Computed values

Compound	Symmetry	System	Functional	Remark	Result	experiment
SrMgO4	C2	-	DFT-r2SCAN	-	lattice constant a 6.529 Å; lattice constant b 3.782 Å; lattice constant c 6.671 Å; density 3.979 g/cm³; mean distance to the nearest neighbour 1.762 Å; β of the conventional cell 116.9 °	-
CsVOBr3Cl	P1	-	TM	-	computed smallest direct gap 1.011 eV	-
MgHN	Ama2, No. 40	-	PET-OMat-S (machine-learned potential)	-	volume 9.8 Å³ per atom	MgHN (P6/m): volume 11.87 Å³/atom (300 K, diffraction)
MAX-phase Ti2AlN	-	+1% (0001) biaxial strain	DFT-PBEsol	-	volume 13.0 Å³ per atom	-
NiAu4Ag	P4/mmm, No. 123	shear strain of +3% between the [100] and [001] directions	BEEF-vdW	-	density of states within about 0.2 eV of the Fermi level 0.479 states/eV per atom; energy relative to the unstrained cell 2.220 meV/atom; shear stress 1.363 GPa	-
KSeO2Br	P21/m, No. 11	-	DFT-r2SCAN	without LO-TO splitting	top optical phonon 902 cm⁻¹	-
Ag2VPO6	C2/m, No. 12	-2% (010) biaxial strain	DFT-HSE06	-	computed smallest direct gap 3.174 eV	-
Na3Ca3AsSb2	P-62m	-	DD-r2SCANH	-	computed band gap 2.22 eV	-
V3S2Se4	P-3m1, No. 164	same cell size and shape as Sn3S2Se4	PBEsol+DMFT	-	largest lasting moment of a d shell in the paramagnet 1.357 μB; largest instantaneous moment of a d shell 2.108 μB; mass enhancement of the quasiparticles 2.502	-
HgCP2	P21/c, No. 14	-	rVV10	-	shear modulus (Hill average) 6.26 GPa; Young's modulus (Hill average) 16.63 GPa; highest zone-centre vibration of the computed cell 1305 cm⁻¹; Poisson's ratio (Hill average) 0.329	-
Na2MgSiS4	I-42m, No. 121	-	LDA+SOC	without LO-TO splitting	top optical phonon 514 cm⁻¹	-
ordered CdSe0.5Te0.5	I-42d, No. 122	under an applied pressure of 1 GPa	DFT-r2SCAN	-	volume 31.2 Å³ per atom	-
LaYO2Te	I4mm, No. 107	-	DFT-PBEsol	-	hole mass (harmonic mean over directions) 0.457 m_e; shear modulus (Hill average) 35.98 GPa; Young's modulus (Hill average) 93.77 GPa; elastic constant C11 172.3 GPa; elastic constant C12 43.56 GPa	-
GaAl2BP4	Pm, No. 6	-	DFT-r2SCAN	-	lowest optical phonon at the zone centre (negative if imaginary) 117.9 cm⁻¹	-
NbTi2Mo	Fm-3m, No. 225	-	DFT-r2SCAN	-	volume 16.4 Å³ per atom	-
HfTa2N	P4/nmm, No. 129	-	DFT-PBEsol	-	energy of formation -0.90 eV per atom	-
CaCuNiP2	I-4m2, No. 119	-	DFT-PBEsol	-	volume 14.3 Å³ per atom	-
Cu2CdSiSTe3	Cm, No. 8	-	SevenNet-0 (machine-learned potential)	without LO-TO splitting	top optical phonon 443 cm⁻¹	-
Cu3Sn2S2	R-3m, No. 166	-	DFT-HSE06	-	computed band gap 0.00 eV	-
TiAuGa	F-43m	-	DFT-HSE06	-	computed band gap 0.98 eV	-
LaCu2InO4	P-3m1, No. 164	+3% (0001) biaxial strain	HISS+SOC	-	lowest optical phonon at the zone centre (negative if imaginary) 32.77 cm⁻¹	-
MgCu4Zn2Ga	P4/mmm	-	DFT-PBEsol	without LO-TO splitting	top optical phonon 296 cm⁻¹	-
Bi2CrAlO6	R3, No. 146	same cell size and shape as Bi2CrGaO6	r2SCAN+rVV10	-	largest spin moment on one atom 2.549 μB	-
La2NiZn	Amm2, No. 38	-1.5% (001) biaxial strain	r2SCAN+SOC	-	density of states within about 0.2 eV of the Fermi level 0.896 states/eV per atom; mean Fermi velocity 2.465 10⁵ m/s	-
TaNb2S2Se4	P3m1, No. 156	-	DFT (LDA)	-	density of states within about 0.2 eV of the Fermi level 0.544 states/eV per atom	-
GeO2	Ima2, No. 46	uniaxial strain ∥ [100]: +2%	HSE06+BSE	-	binding energy of the lowest direct exciton 1.371 eV; energy of the lowest bright exciton 4.540 eV; refractive index at 589 nm with excitons 1.633	unstrained GeO2 (amorphous): refractive index 1.6176 (at 486 nm)
Ta2Nb2CN	P3m1, No. 156	-1% (11-20) biaxial strain	DFT-HSE06	-	computed band gap 0.00 eV	-
Cs2PtP2	Cmcm, No. 63	-	PET-OMAD-S (machine-learned potential)	-	volume 30.8 Å³ per atom	-
K3Ta2AsO9	P-3m1, No. 164	-	MACE-MPA-0 (machine-learned potential)	-	energy of formation -2.34 eV per atom	-
CSi5	Imm2, No. 44	-	SCAN+rVV10	-	energy of formation 0.12 eV per atom	-
Y2Cu3Si	R-3m, No. 166	-	DFT-r2SCAN	-	density of states within about 0.2 eV of the Fermi level 0.506 states/eV per atom; Drude plasma energy (mean over directions) 4.011 eV; Drude plasma energy (in the basal plane) 3.636 eV; Drude plasma energy (along c) 4.673 eV; resistivity times mean free path, ρλ (mean over directions) 14.98 10⁻¹⁶ Ω m²; resistivity times mean free path, ρλ (in the basal plane) 16.92 10⁻¹⁶ Ω m²	-
Ba2MnCo3Sb4	C222, No. 21	-	PET-OMat-S (machine-learned potential)	-	shear modulus (Hill average) 25.43 GPa; Young's modulus (Hill average) 63.00 GPa; highest zone-centre vibration of the computed cell 247.6 cm⁻¹; energy of mixing from BaCo2Sb2 and BaMn2Sb2 in the I4/mmm structure 9.283 meV/atom; Poisson's ratio (Hill average) 0.239; longitudinal speed of sound in a polycrystal 3.239 km/s	-